DFT results

Compound, Space group, Case, Method, Result, measured
NaAu₃HfTe₄, "P4̄3m, No. 215", "+3.6% biaxial strain in the (001) plane, other dimensions held", hybrid DFT (HSE06), calculated minimum direct band gap 1.556 eV; hole conductivity effective mass (directional harmonic mean) 0.380 m₀; ΔE vs. the undeformed cell 18.74 meV/atom; avg. in-plane stress (+ = tension) 2.394 GPa, -
Sc2Sb2Se3Te3, Pm, at 2 GPa, HSE06+D3, calculated minimum direct band gap 0.682 eV, -
Sr₂NbN₃, "C2/c, No. 15", -, DFT-PBEsol, calculated minimum direct band gap 2.340 eV, -
ordered Al₀.₅Ga₁.₅O₃, "R3, No. 146", +3% biaxial strain in the (0001) plane, HSE06@PBE, calculated minimum direct band gap 4.484 eV, "Al0.5Ga1.5O3 (alloy, monoclinic beta, C2/m): band gap 5.15 eV (film, XPS energy loss onset)"
BTe, "P3̄m1, No. 164", -, revM11, calculated minimum direct band gap 7.626 eV; median optical excitation energy 10.05 eV, -
ordered Mg₀.₄Hg₀.₂Zn₀.₄S, "I4̄m2, No. 119", -, HSEsol, calculated minimum direct band gap 2.450 eV, -
ordered Tl₂Cd₀.₅Hg₀.₅SiS₄, "P4̄2m, No. 111", -, GW (G0W0 from r²SCAN), calculated minimum direct band gap 2.083 eV; median optical excitation energy 5.987 eV, -
AlSe, "Pnnm, No. 58", -, hybrid DFT (HSE06), calculated minimum direct band gap 2.460 eV; median optical excitation energy 5.662 eV, -
Ca3SeO6, R-3, -, r²SCAN+rVV10, calculated minimum direct band gap 3.834 eV, -
ordered PbS₀.₆₂₅Se₀.₁₂₅Te₀.₂₅, "P2/m, No. 10", -, r²SCAN50, calculated minimum direct band gap 2.492 eV, -
MgNa₂SnS₄, "I4̄, No. 82", -, DFT-PBEsol, calculated minimum direct band gap 2.302 eV, -
CaAl2S4, I422, -, MS2, calculated minimum direct band gap 4.236 eV, "CaAl2S4 (Fddd): optical gap 4.83 eV (at 13 K, by optical absorption, on a single crystal)"
ordered Hf₀.₈Zr₀.₂Se₂, -, "atomically thin sheet, +3% biaxial strain in its plane", hybrid DFT (HSE06), calculated minimum direct band gap 2.111 eV, -
C₄Cl₄S₃, "P1̄, No. 2", at 2 GPa, EV93, calculated minimum direct band gap 2.089 eV, -
CS₂, "Pbcn, No. 60", at 1.5 GPa, r²SCAN0, calculated minimum direct band gap 4.391 eV, -
Sr5CaO6, C2/m, -, DFT (LDA), calculated minimum direct band gap 3.269 eV, -